Q: What does PBE give for MgZnSe2 [P3m1] (+2.25% uniaxial strain along [11-20], other dimensions held)?
A: The calculated direct band gap is 1.435 eV.

Task: estimate the PBE result for CuGaAsBr [I212121] (-2.25% uniaxial strain along [100]).
Answer: longest Cu bond length in the first coordination shell 2.635 angstrom and mean transverse normal strain 0.835 %

Task: estimate the r2SCAN+rVV10 result for Ta2NbSe2Te4 [Cm, No. 8] (+1.5% [001] uniaxial strain).
Answer: N(E) within ~0.2 eV of EF 0.309 states/eV per atom

When unstrained CdIn2Te4 (I-4) is measured, the electron mass is 0.15 m_e (approximate, thermoelectric power).
Task: estimate the r2SCAN result for defect chalcopyrite CdIn2Te4 [I-4] (+1.6% uniaxial strain along [001]).
Answer: electron effective mass m* 0.13 m₀

Q: What does HSE06 give for Al4Se3S [P3m1] (-1% uniaxial strain along [11-20])?
A: The calculated band gap is 1.78 eV.

Q: What does r2SCAN give for beryllium zinc sulfide (BeZnS2) [R3m, No. 160]?
A: The V/N is 17.0 Å³ per atom.

Task: estimate the PBEsol result for ZrSiC2 [R3m, No. 160] (-0.8% [0001] uniaxial strain).
Answer: wavenumber of the lowest-lying optical phonon at the Brillouin zone centre (negative if imaginary) 128.9 cm^-1

Task: estimate the r2SCAN result for Sn2SbAuTe5 [P3m1, No. 156] (remark: doubtful: it includes the strain energy of another functional's geometry).
Answer: ΔHf -0.11 eV atom⁻¹

Task: estimate the PBE result for SrCu2B2O6 [I4/mcm, No. 140] ((100)-plane biaxial strain: +2%) (remark: not the ground state; doubtful).
Answer: maximum local spin moment 0.605 μB, E_strained − E_unstrained -2.587 meV per atom and ⟨σ∥⟩ (tension positive) 2.806 GPa

Q: What does PBE+U give for cadmium cobalt bismuth oxide (Cd2CoBiO6) [Cmc2_1, No. 36]?
A: The maximum local spin moment is 2.910 μB.

Task: estimate the PBE result for AuCu2AsSe4 [P-42m, No. 111] (fixed AuCu2AsS4 cell).
Answer: average nearest-neighbor distance 2.327 angstrom and mean distance d_avg of the 4 nearest atoms from the Se site 2.360 angstrom

Q: What does PET-OMat-S (machine-learned potential) give for indium gallium aluminum nitride (In2GaAlN4) [C2, No. 5]?
A: The V/N is 13.4 Å³ per atom.

Q: What does PBE+D3(BJ) give for InGaSSe [P3m1]?
A: The V/N is 25.2 Å³ per atom.

In experiments on Fe (Im-3m), the volume is 11.70 Å³/atom (8 K, diffraction).
Task: estimate the PBE result for bcc elemental iron.
Answer: V/N 11.5 Å³ per atom

Task: estimate the PBE result for tungsten molybdenum oxide (WMoO6) [P2_1, No. 4] (-0.75% [010] uniaxial strain) (remark: doubtful).
Answer: electron effective mass m* 0.56 m₀

Q: What does LAK give for lead niobium tin oxide (Pb2NbSnO6) [P4/mmm, No. 123]?
A: The calculated band gap is 0.00 eV.